Simulation summary

compound	symmetry	system	theory	result	experiment
Pb2AlTaO6	P4/mmm	-	revTPSS	E_form -2.23 eV per atom	-
Ta4CN2	I4/mmm	-	vdW-DF-cx	calculated electronic band gap 0.00 eV	-
Mg3Ti2O7	Cmc21	+2.4% biaxial strain in the (001) plane	rigid-ion Morse (force field)	strain energy 11.07 meV/atom; mean in-plane stress σ∥ (positive = tensile) 6.920 GPa	-
rutile MgF2	P42/mnm	-	GGA-PBE	a 4.684 Å; c-axis length 3.084 Å; ρ_calc 3.058 g/cm³; mean NN distance 2.010 Å; shortest F–neighbor distance in the first coordination shell 2.010 Å; distance from F to its farthest first-shell neighbor 2.019 Å	a = 4.623, c = 3.052 Å (tetragonal, 298 K), density 3.15 g/cm³ (sellaite, specific gravity)
wurtzite-stannite MgCu2SiS4	-	-	DFT-LDA	volume 17.9 Å3/atom	volume 18.83 Å³/atom (293 K, diffraction)
In4Se3S	P3m1	-	PBE+D3	calculated minimum vertical band gap 0.359 eV	-
KLaSn2O6	P4/mmm	under +4.5% shear between [110] and [001]	GGA-PBEsol	mean NN distance 2.178 Å; shortest Sn–neighbor distance in the first coordination shell 2.008 Å; distance from Sn to its farthest first-shell neighbor 2.072 Å	-
HfMo5CN5	P3m1	biaxially strained by -1.5% in the (11-20) plane	r²SCAN	D(E) averaged from about 0.4 eV below to about 0.4 eV above EF 0.388 states/eV per atom; strain energy 10.64 meV/atom; mean in-plane stress σ∥ (positive = tensile) -11.22 GPa	-
CsInClBr	P4mm	-	GGA-PBEsol	ρ_calc 4.755 g/cm³; mean NN distance 3.387 Å; a 3.982 Å; c-axis length 7.998 Å; average distance from the Cs site to its 14 nearest neighbors 3.730 Å	-
La4AgHgCu2Sb8	I-42m	uniaxial strain ∥ [001]: -3%, transverse dimensions constant	GGA-PBE	mean NN distance 3.012 Å; shortest Cu–neighbor distance in the first coordination shell 2.833 Å; distance from Cu to its farthest first-shell neighbor 3.469 Å	-
rhombohedral Ba2BiTaO6	-	biaxially strained by -3% in the (0001) plane	PET-MAD-S 1.6 (machine-learned potential)	strain energy 19.98 meV/atom; mean in-plane stress σ∥ (positive = tensile) -6.603 GPa	-
zinc metasilicate	R32	-	rigid-ion Morse (force field)	isotropic shear modulus μ (Hill approximation) 73.44 GPa; Hill-averaged Young's modulus 198.2 GPa; single-crystal elastic constant C11 344.5 GPa; single-crystal elastic constant C12 187.5 GPa; single-crystal elastic constant C13 110.2 GPa; single-crystal elastic constant C33 472.9 GPa	-